Crystal & Symmetry & Functional & Remark & Result & experimental value \\
\hline
rhombohedral Cl$_{3}$CsGe & - & r2SCANh & - & lattice constant a 7.723 Å; lattice constant c 9.508 Å & - \\
grossite (Al$_{4}$CaO$_{7}$) & - & HSE06+D3 & - & lattice constant a 12.757 Å; lattice constant b 8.820 Å; lattice constant c 5.408 Å; cell angle β 106.40 degrees & a = 12.894, b = 8.89, c = 5.449 Å (powder, X-ray diffraction, on the paper's own axes) \\
hexagonal MnPtGa & P63/mmc & r2SCAN+D4 & - & lattice constant a 4.314 Å; lattice constant c 5.548 Å & a = 4.328, c = 5.576 Å (diffraction) \\
Cs$_{2}$PdSe$_{8}$ & No. 142 & HSE06 & - & lattice constant a 15.268 Å; lattice constant c 13.432 Å & - \\
Nb5Si3 & I4/mcm & r2SCAN0 & - & lattice constant a 6.543 Å; lattice constant c 11.843 Å & a = 6.571, c = 11.889 Å (α, Cr5B3 type) \\
X2 phase O$_{5}$SiY$_{2}$ & - & GGA-PBEsol & - & lattice constant a 14.406 Å; lattice constant b 6.708 Å; lattice constant c 10.363 Å; cell angle β 122.22 degrees & a = 14.406, b = 6.728, c = 10.421 Å (diffraction, on the paper's own axes) \\
β-AlNi & - & PBE0 & - & lattice constant a 2.866 Å & a = 2.887 Å (298 K) \\
Ga$_{2}$GeS$_{6}$Sn & No. 43 & rVV10 & - & lattice constant a 7.312 Å; lattice constant b 45.764 Å; lattice constant c 11.663 Å & a = 7.229, b = 45.366, c = 11.607 Å (298 K, diffraction, on the paper's own axes) \\
hexagonal O$_{3}$Pr$_{2}$ & - & GGA-PBE & - & lattice constant a 3.907 Å; lattice constant c 6.150 Å & a = 3.857, c = 6.012 Å (hexagonal) \\
Na & Im-3m & BLYP & - & lattice constant a 4.206 Å & a = 4.291 Å (bcc) \\
rock-salt CaSe & No. 225 & LDA & - & lattice constant a 5.792 Å & a = 5.91 Å (host lattice for dilute Eu2+ doping) \\
Co3Al2Si3O12 & Ia-3d & PBE+D3 & D3 may have made this false & lattice constant a 11.473 Å & a = 11.46 Å (diffraction) \\
NdScO3 & Pnma & optB86b-vdW & - & lattice constant a 5.799 Å; lattice constant b 8.007 Å; lattice constant c 5.573 Å & a = 5.777, b = 8.005, c = 5.577 Å (diffraction, on the paper's own axes) \\
CeRh3 & Pm-3m & rev-vdW-DF2 & - & lattice constant a 4.035 Å & a = 4.037 Å (Cu3Au type) \\
HgO$_{4}$S & No. 31 & BLYP & - & lattice constant a 6.504 Å; lattice constant b 5.337 Å; lattice constant c 5.347 Å & a = 6.581, b = 4.785, c = 4.821 Å (diffraction, on the paper's own axes) \\
ilmenite-type BiNaO$_{3}$ & - & HSE06 & - & lattice constant a 5.566 Å; lattice constant c 16.104 Å & a = 5.567, c = 15.989 Å (diffraction) \\